* Cu3AsS4 (P-43m), at 0.5 GPa: r2SCAN (remark: doubtful) minimum optical phonon frequency ω$_{min}$ at the Γ point (imaginary modes negative) 79.19 cm⁻¹
* B8 BaO: r2SCAN minimum optical phonon frequency ω$_{min}$ at the Γ point (imaginary modes negative) 79.47 cm⁻¹, orientation-averaged phonon thermal conductivity at 300 K 4.704 W/mK, lattice thermal conductivity κ$_⊥$ (normal to c) at 300 K 4.425 W/mK, κ$_{ph}$ ∥ c at 300 K 5.260 W/mK, isotropic average of the lattice thermal conductivity tensor at 300 K in the absence of isotopic disorder 4.716 W/mK; vs experiment: BaO (Fm-3m): thermal conductivity 2.3 W/(m K) (300 K), thermal conductivity 3 W/(m K) (300 K, experimental value quoted from Landolt-Börnstein)